{"compound": "NaC4N3", "space_group": "R-3c", "method": "r2SCAN, of the electrons alone, at long wavelengths", "real part of the refractive index": 1.631, "linear birefringence": 0.282}
{"compound": "Na3Sm2(BO3)3", "space_group": "Ima2", "method": "r2SCAN, of the electrons alone, at long wavelengths", "real part of the refractive index": 1.732, "linear birefringence": 0.034}
{"compound": "AlTaO4", "space_group": "Cmmm", "method": "r2SCAN, of the electrons alone, at long wavelengths", "real part of the refractive index": 2.067, "linear birefringence": 0.296}
{"compound": "TlNbWO6", "space_group": "R3m", "method": "r2SCAN, of the electrons alone, at long wavelengths", "real part of the refractive index": 2.390, "linear birefringence": 0.159}
{"compound": "LiTaO2", "space_group": "R3m", "method": "r2SCAN, of the electrons alone, at long wavelengths", "real part of the refractive index": 2.702, "linear birefringence": 1.130}
{"compound": "PbS", "space_group": "Cmcm", "method": "r2SCAN, of the electrons alone, at long wavelengths", "real part of the refractive index": 3.374, "linear birefringence": 0.726, "expt.": "PbS (rock salt, Fm-3m): refractive index 4.1 (300 K)"}
{"compound": "Cs3AgCl2", "space_group": "P4/mmm", "method": "r2SCAN, of the electrons alone, at long wavelengths", "real part of the refractive index": 2.027, "linear birefringence": 0.288}
{"compound": "Bi2(CN2)3", "space_group": "R-3c", "method": "r2SCAN, of the electrons alone, at long wavelengths", "real part of the refractive index": 2.274, "linear birefringence": 0.819}
{"compound": "Zr3SiO8", "space_group": "I-42m", "method": "r2SCAN, of the electrons alone, at long wavelengths", "real part of the refractive index": 2.150, "linear birefringence": 0.069}
{"compound": "KSr(CO3)F", "space_group": "P-6m2", "method": "r2SCAN, of the electrons alone, at long wavelengths", "real part of the refractive index": 1.500, "linear birefringence": 0.108, "expt.": "size of the birefringence 0.1117 (at 532 nm, refractive indices measured at five wavelengths)"}
{"compound": "Ca2P2O7", "space_group": "C2/m", "method": "r2SCAN, of the electrons alone, at long wavelengths", "real part of the refractive index": 1.624, "linear birefringence": 0.029, "expt.": "Ca2P2O7 (phase not stated): refractive index 1.585 (at 589 nm)"}
{"compound": "NaBaBN2", "space_group": "P4/nmm", "method": "r2SCAN, of the electrons alone, at long wavelengths", "real part of the refractive index": 1.937, "linear birefringence": 0.139}
{"compound": "Cs2KScF6", "space_group": "Fm-3m", "method": "r2SCAN, of the electrons alone", "real part of the refractive index": 1.490, "linear birefringence": 0.000}
{"compound": "perovskite CsCaF3", "method": "r2SCAN, of the electrons alone, at long wavelengths", "real part of the refractive index": 1.510, "linear birefringence": 0.000}
{"compound": "corundum-type In2O3", "space_group": "R-3c", "method": "r2SCAN, of the electrons alone, at long wavelengths", "real part of the refractive index": 2.120, "linear birefringence": 0.053, "expt.": "In2O3 (Ia-3): refractive index 1.95 (at 1250 nm)"}
{"compound": "NaSrAs", "space_group": "P-62m", "method": "r2SCAN, of the electrons alone, at long wavelengths", "real part of the refractive index": 2.702, "linear birefringence": 0.009}